Calculated properties

compound	symmetry	lab value	theory	calculated E$_{g}$^dir [eV]
layered perovskite Li$_{2}$SrTa$_{2}$O$_{7}$	I4/mmm	Li2SrTa2O7 (Cmcm): optical gap = 3.9 eV (roughly, at an unstated temperature, by diffuse reflectance, on a powder)	TPSS	2.704